Within DFT (r2SCAN), a Zr dopant on a Ca site (Zr<sub>Ca</sub>) in CaCuIn<sub>2</sub> [Cmcm] (sublattice concentration 1/8) is found to have a unit-cell edge length a of 4.419 Å, a cell length b of 10.68 Å, a lattice constant c of 7.342 Å, an average bond length at the dopant site (13 nearest neighbors) of 3.247 Å and a relative change in mean atomic volume of -1.988 %.
A Na dopant on a Zr site (Na<sub>Zr</sub>) in Zr<sub>3</sub>O [R-3c] (sublattice concentration 1/24) was studied in DFT (r2SCAN), where its unit-cell edge length a equals 5.659 Å, its lattice constant c equals 15.60 Å, its average bond length at the dopant site (2 nearest neighbors) equals 2.360 Å and its relative change in mean atomic volume equals 0.148 %.
Within DFT (r2SCAN), ScPt<sub>5</sub>Pd<sub>2</sub> [I4/mmm] is found to have a unit-cell edge length a of 3.948 Å and a lattice constant c of 15.86 Å.
TiTa3Co8 [P-4m2] was studied in DFT (r2SCAN), where its unit-cell edge length a equals 4.763 Å and its lattice constant c equals 6.725 Å.
Within DFT (r2SCAN), Ca<sub>2</sub>TaIr<sub>4</sub>Ga<sub>3</sub> [C222] is found to have a unit-cell edge length a of 5.892 Å, a cell length b of 5.894 Å and a lattice constant c of 10.76 Å.
AgCu<sub>2</sub>PSe<sub>4</sub> [I-42m] was studied in DFT (r2SCAN), where its unit-cell edge length a equals 5.790 Å and its lattice constant c equals 10.38 Å.
Ca4N2ClI [R-3m] was studied in DFT (r2SCAN), where its unit-cell edge length a equals 3.731 Å and its lattice constant c equals 41.47 Å.
Within DFT (r2SCAN), Rb3NiO2 [P42/mnm] is found to have a unit-cell edge length a of 6.292 Å, a lattice constant c of 7.271 Å, a D<sub>calc</sub> of 4.004 g/cm^3, a mean NN distance of 2.297 Å and a closest atom–atom distance of 1.755 Å.
Fe<sub>5</sub>Pt<sub>2</sub>Ni<sub>5</sub> [C2/m] was studied in DFT (PBEsol), where its unit-cell edge length a equals 10.89 Å, its cell length b equals 3.624 Å, its lattice constant c equals 7.951 Å, its D<sub>calc</sub> equals 11.45 g/cm^3, its mean NN distance equals 2.470 Å and its cell angle beta (conventional cell) equals 117.1 degrees.
BaCrO<sub>4</sub> [I4<sub>1</sub>/amd] was studied in DFT (r2SCAN), where its unit-cell edge length a equals 7.884 Å and its lattice constant c equals 6.859 Å.
A Mg dopant on a Zn site (Mg<sub>Zn</sub>) (next to 6 Cu and 8 Zn) in Cu<sub>4</sub>Zn<sub>3</sub> [I4/mmm] (sublattice concentration 1/15) was studied in DFT (r2SCAN), where its unit-cell edge length a equals 2.964 Å, its lattice constant c equals 19.93 Å, its average bond length at the dopant site (14 nearest neighbors) equals 2.771 Å and its relative change in mean atomic volume equals 1.109 %.
NbPt<sub>2</sub> [Immm] was studied in DFT (r2SCAN), where its unit-cell edge length a equals 2.806 Å, its cell length b equals 3.970 Å and its lattice constant c equals 8.519 Å. Measurements on it find a = 2.801, b = 3.951, c = 8.459 Å (diffraction, on the paper's own axes).
An Ag dopant on a Ni site (Ag<sub>Ni</sub>) in SrNi<sub>2</sub>Zn<sub>3</sub> [P6/mmm] (sublattice concentration 1/12) was studied in DFT (r2SCAN), where its unit-cell edge length a equals 5.439 Å, its lattice constant c equals 3.900 Å, its average bond length at the dopant site (6 nearest neighbors) equals 2.614 Å and its relative change in mean atomic volume equals 1.741 %.
Sr<sub>3</sub>ScTi<sub>2</sub>O<sub>9</sub> [P-3m1] was studied in DFT (r2SCAN), where its unit-cell edge length a equals 5.613 Å and its lattice constant c equals 6.885 Å.
A Zr dopant on a Ti site (Zr<sub>Ti</sub>) in Ruddlesden–Popper Sr<sub>3</sub>Ti<sub>2</sub>O<sub>7</sub> (sublattice concentration 1/8) was studied in DFT (r2SCAN), where its unit-cell edge length a equals 3.934 Å, its lattice constant c equals 20.42 Å, its average bond length at the dopant site (6 nearest neighbors) equals 2.049 Å and its relative change in mean atomic volume equals 2.010 %.
A Zr dopant on a Ta site (Zr<sub>Ta</sub>) (site 1 of 2) in ordered Ta<sub>0.5</sub>Nb<sub>0.5</sub>As<sub>0.5</sub>P<sub>0.5</sub> [Pc] (sublattice concentration 1/8) was studied in DFT (r2SCAN), where its unit-cell edge length a equals 4.811 Å, its cell length b equals 9.618 Å, its lattice constant c equals 6.296 Å, its average bond length at the dopant site (6 nearest neighbors) equals 2.631 Å and its relative change in mean atomic volume equals 1.043 %.